DFT results

* Sb2RuAlO6 [C2/m], at 12 GPa: RPBE theoretical bandgap 0.0 eV
* Be4TeSe3 [P-43m, #215]: DFT (r2SCAN) atomic volume 19 Å³ per atom
* CdMnTe2 [Cm, #8], +1.5% strain applied along the [010] axis: PW91 net magnetic moment μ 0.0 μ_B/atom
* cattierite (CoS2): SevenNet-0 (machine-learned potential) atomic volume 14 Å³ per atom [measured: volume = 14.16 Å³/atom (295 K, diffraction)]
* B2 OsSi: optB88-vdW (remark: without LO-TO splitting) maximum zone-center phonon frequency (no LO-TO splitting) 232 cm-1
* β-Sn3N4 [P63/m]: MS2 (remark: doubtful: it includes the strain energy of another functional's geometry) ΔEf 0.2 eV/atom
* B2Al4NAs5 [P3m1]: DFT-PBE density of states N(E) averaged over approximately EF ± 0.4 eV 0.124 states/eV per atom
* MnClI, 2D slab: DFT-PBE (remark: not the ground state; doubtful) electron affinity (EA) 4.3 eV
* Ba2SnZrO6 [P4/mmm]: AM05 atomic volume 15 Å³ per atom
* HfZr2TiSi4 [Pm], -2% uniaxial strain along [001]: PET-OMat-S (machine-learned potential) atomic volume 17 Å³ per atom
* Mg2Co3Pt3C2 [P-4m2, #115]: DFT (r2SCAN) ΔEf -0.1 eV/atom
* RuIrCo [P3m1, #156]: DFT-PBEsol ΔEf 0.1 eV/atom
* NbTaV2Si4 [Pmmm, #47]: MACE-MPA-0 (machine-learned potential) ΔEf -0.2 eV/atom
* FePt [Pm-3m, #221]: DFT-PBE (remark: not the ground state; without LO-TO splitting) maximum zone-center phonon frequency (no LO-TO splitting) 160 cm-1
* InGaN2 [P3m1], +2.4% shear strain between [0001] and [1-100]: GFN1-xTB (tight binding) (remark: without LO-TO splitting) maximum zone-center phonon frequency (no LO-TO splitting) 465 cm-1
* WGeSi [C2/m, #12], biaxially strained by +1.2% in the (010) plane: DFT-PBEsol atomic volume 14 Å³ per atom
* Ga5P2As3 [I-4m2, #119]: DFT-PBE unit-cell parameter a 3.995 Å, lattice parameter c 28.23 Å, mass density 4.682 g cm⁻³, mean nearest-neighbour distance 2.440 Å, shortest Ga nearest-neighbour distance 2.409 Å, longest Ga–X distance (X = first-shell neighbor) 2.472 Å
* BiSb3SeTe5 [Cm, #8], biaxially strained by -1.5% in the (100) plane: PBE+D3(BJ) energy relative to the unstrained structure 3.217 meV atom⁻¹, average of the two in-plane principal stresses (tension taken as positive) -1.113 GPa
* Pb2ZrTiO6 [Amm2], +2% uniaxial strain along [100]: SevenNet-l3i5 (machine-learned potential) atomic volume 14 Å³ per atom
* Mg3Al2N4 [C2/c, #15], +1.2% strain applied along the [100] axis: DFT (r2SCAN) (remark: doubtful) directionally averaged hole effective mass (harmonic mean) 0.818 m_e
* GeZn2O4 [I-42m, #121]: AM05 atomic volume 13 Å³ per atom [measured: GeZn2O4 (R-3): volume = 13.41 Å³/atom (diffraction)]
* VFeSb [F-43m], on the lattice of NbFeSb: MACE-MPA-0 (machine-learned potential) lowest q = 0 optical phonon frequency ν_opt (minus sign if imaginary) 159.5 cm-1
* CoAgGa [P3m1, #156], without spin polarization: vdW-DF-cx theoretical bandgap 0.0 eV
* TaNb2N3 [Immm, #71]: DFT (r2SCAN) ΔEf -1.1 eV/atom
* Ge: DFT-PBEsol unit-cell parameter a 5.673 Å, mass density 5.286 g cm⁻³, mean nearest-neighbour distance 2.456 Å [measured: a = 5.658 Å (diamond, table headed low temperature), density = 5.32 g/cm³ (diamond, 298 K)]
* PtNiGeSi [Pm, #6], 7.5 GPa: DFT (LDA) atomic volume 13 Å³ per atom
* zinc-blende SiC: GFN1-xTB (tight binding) (remark: without LO-TO splitting) maximum zone-center phonon frequency (no LO-TO splitting) 687 cm-1 [measured: highest zone-centre phonon = 797.5 cm⁻¹ (3C (zinc blende), 292 K, FTIR reflectance)]
* Sc5AlN6 [P3m1, #156], constrained to the Ga5AlN6 lattice: DFT-PBEsol shear modulus (VRH average) 15.15 GPa, Hill-averaged Young's modulus 44.51 GPa, single-crystal elastic constant C11 345.4 GPa, single-crystal elastic constant C12 273.4 GPa, single-crystal elastic constant C13 287.4 GPa
* HfZrTi2N4 [Pmmm, #47]: DFT-PBEsol ΔEf -2.1 eV/atom
* Pt5Ni3Ge2Si6 [Pm]: PET-OMat-S (machine-learned potential) lowest q = 0 optical phonon frequency ν_opt (minus sign if imaginary) 29.68 cm-1
* ScBiFe2O6 [R3, #146]: DFT (LDA) net magnetic moment μ 0.0 μ_B/atom
* ScInAlGaO6 [R3], -2.25% biaxial strain in the (0001) plane, other dimensions held: vdW-DF me* 0.38 m_e